Simulation summary

formula, symmetry, system, expt., theory, remark, result
orthorhombic strontium tantalum oxide (Sr2Ta2O7), "Cmcm, No. 63", "point defect Sc_{Sr} (6-fold site), 25% Sc-doped", undoped Sr2Ta2O7 (Cmcm): band gap 4.5 eV, optB86b-vdW, -, theoretical widest gap near the Fermi level 2.777 eV; theoretical gap between filled and empty levels 0.000 eV
In3AlP2Sb2, Cmm2, "neutral P interstitial, 32-atom cell", -, HSE06, -, theoretical widest gap near the Fermi level 0.563 eV; theoretical gap between filled and empty levels 0.563 eV; net spin moment of the cell 1 μB; largest spin moment on one atom 0.188 μB
tetragonal In2BP3, "I-4m2, No. 119", -, -, WC, -, theoretical widest gap near the Fermi level 0.306 eV; theoretical gap between filled and empty levels 0.306 eV
orthorhombic CdZn3S2Se2, "Amm2, No. 38", "point defect As_{S} (next to 2 Cd and 2 Zn), 12.5% As-doped", -, DD-r²SCANH, "doubtful: the run may have ended in a false, metastable or unconverged electronic or spin state", theoretical widest gap near the Fermi level 1.690 eV; net spin moment of the cell 0.000 μB; largest spin moment on one atom 0.000 μB
tetragonal sodium tantalum nitride (NaTaN2), "I-42d, No. 122", "point defect V_{Na}⁰, simulation box of 32 atoms", -, HSE06, "doubtful: the run may have ended in a false, metastable or unconverged electronic or spin state", theoretical widest gap near the Fermi level 3.335 eV; theoretical gap between filled and empty levels 0.000 eV; largest spin moment on one atom 0.163 μB
trigonal Cu2PtC6N8H6, "P-3m1, No. 164", "point defect V_{H}⁰, simulation box of 69 atoms", -, r²SCAN, -, theoretical widest gap near the Fermi level 1.434 eV; theoretical gap between filled and empty levels 0.938 eV
monoclinic AsS2, "P21, No. 4", -, -, DD-r²SCANH, -, theoretical widest gap near the Fermi level 2.266 eV; theoretical gap between filled and empty levels 2.266 eV
monoclinic GaAl4B3N8, "Cm, No. 8", "point defect V_{N}⁰ (site 2 of 8), simulation box of 32 atoms", -, HSE06, -, theoretical widest gap near the Fermi level 1.432 eV; theoretical gap between filled and empty levels 0.992 eV; net spin moment of the cell 1 μB; largest spin moment on one atom 0.132 μB
monoclinic ordered In0.125Ga0.875N, "Pm, No. 6", "point defect C_{N} (site 7 of 8), 1-in-16 replacement", -, r²SCAN+D3(BJ), -, theoretical widest gap near the Fermi level 1.641 eV; theoretical gap between filled and empty levels 0.000 eV
orthorhombic NiCN2, "Cmcm, No. 63", "point defect As_{N}, 1-in-16 replacement", -, HSE12s, doubtful, theoretical widest gap near the Fermi level 2.196 eV
rock-salt InN, Fm-3m, -, "InN (phase not stated): band gap 0.7 eV (approximate, revised value)", HSE06, -, theoretical widest gap near the Fermi level 0.958 eV; theoretical gap between filled and empty levels 0.958 eV
kesterite Cu2ZnGeS4, -, "point defect Na_{Cu} (site 1 of 2), 1-in-10 replacement", "undoped Cu2ZnGeS4 (I-4): band gap 2.11 eV (10 K, optical transmission)", r²SCAN, -, theoretical widest gap near the Fermi level 1.043 eV; theoretical gap between filled and empty levels 1.043 eV
CsHf2Br9, P2/c, -, -, SOGGA, -, theoretical widest gap near the Fermi level 3.114 eV; theoretical gap between filled and empty levels 3.114 eV
hexagonal lanthanum chromium aluminum sulfide (La3CrAlS7), "P63, No. 173", -, -, LC-ωPBE, doubtful, theoretical widest gap near the Fermi level 4.050 eV
La4YLuO9, Cm, "neutral O interstitial, 30-atom cell", -, HSE06, -, theoretical widest gap near the Fermi level 5.174 eV; theoretical gap between filled and empty levels 5.174 eV
VTe2H, R3m, -, -, mTASK, -, theoretical widest gap near the Fermi level 1.049 eV; theoretical gap between filled and empty levels 1.049 eV
LaScO3, P21/m, -, LaScO3 (Pnma): band gap 6.0 eV (onset of optical conductivity), HSE06, -, theoretical widest gap near the Fermi level 5.329 eV; theoretical gap between filled and empty levels 5.329 eV
triclinic ordered Ge0.6875Si0.3125, "P1, No. 1", -, -, HSE06, -, theoretical widest gap near the Fermi level 0.960 eV; theoretical gap between filled and empty levels 0.960 eV
cubic LiZrNiIn intermetallic, "F-43m, No. 216", -, -, HISS, -, theoretical widest gap near the Fermi level 0.772 eV; theoretical gap between filled and empty levels 0.772 eV
breyite (CaSiO3), -, -, -, HSE06, -, theoretical widest gap near the Fermi level 6.578 eV; theoretical gap between filled and empty levels 6.578 eV
rhombohedral rubidium platinum selenide (RbPt2Se3), "R-3m, No. 166", -, -, DSH, -, theoretical widest gap near the Fermi level 1.974 eV; theoretical gap between filled and empty levels 1.974 eV
rhombohedral barium aluminum tantalum oxide (Ba2AlTaO6), "R-3m, No. 166", -, -, PBEsol, -, theoretical widest gap near the Fermi level 3.324 eV; theoretical gap between filled and empty levels 3.324 eV
orthorhombic radium strontium sulfide (RaSr3S4), "Cmmm, No. 65", "point defect Y_{Sr} (site 2 of 2), 16.7% Y-doped", -, r²SCAN, -, theoretical widest gap near the Fermi level 2.401 eV; theoretical gap between filled and empty levels 0.000 eV
tetragonal MgZnSi2P4, "I-4, No. 82", "point defect Sn_{P}, 1-in-16 replacement", -, r²SCAN+D3(BJ), -, theoretical widest gap near the Fermi level 0.270 eV; theoretical gap between filled and empty levels 0.270 eV
Ga2GeO5, Pnnm, "Be substituting for Ge, 1 in 4", -, PBEsol, -, theoretical widest gap near the Fermi level 2.088 eV; theoretical gap between filled and empty levels 0.133 eV
rhombohedral Sb2Se2Te, "R-3m, No. 166", -, -, r²SCAN+D3(BJ), -, theoretical widest gap near the Fermi level 0.496 eV; theoretical gap between filled and empty levels 0.496 eV
monoclinic WMo3STe7, "Cm, No. 8", "point defect V_{Te}⁰ (site 3 of 7), simulation box of 24 atoms", -, HSE06, -, theoretical widest gap near the Fermi level 0.323 eV; theoretical gap between filled and empty levels 0.323 eV
rhombohedral potassium strontium indium bromide (KSr2InBr6), "R3, No. 146", -, -, r²SCAN, -, theoretical widest gap near the Fermi level 3.911 eV; theoretical gap between filled and empty levels 3.911 eV
GaAlAsSb, R3m, "Zn substituting for Ga (next to 4 As), 1 in 8", -, HSE06, -, theoretical widest gap near the Fermi level 0.805 eV; theoretical gap between filled and empty levels 0.000 eV
InGaS3, P61, -, band gap 2.73 eV (imaging spectroscopic ellipsometry), HSE06, -, theoretical widest gap near the Fermi level 3.174 eV; theoretical gap between filled and empty levels 3.174 eV
hexagonal potassium zinc arsenide (KZnAs), "P-6m2, No. 187", "point defect P_{As}, 1-in-12 replacement", -, PBEsol, -, theoretical widest gap near the Fermi level 0.345 eV; theoretical gap between filled and empty levels 0.345 eV
CaWO4, I41/a, "Sr substituting for Ca, 25% Sr", -, HSE06, -, theoretical widest gap near the Fermi level 5.674 eV; theoretical gap between filled and empty levels 5.674 eV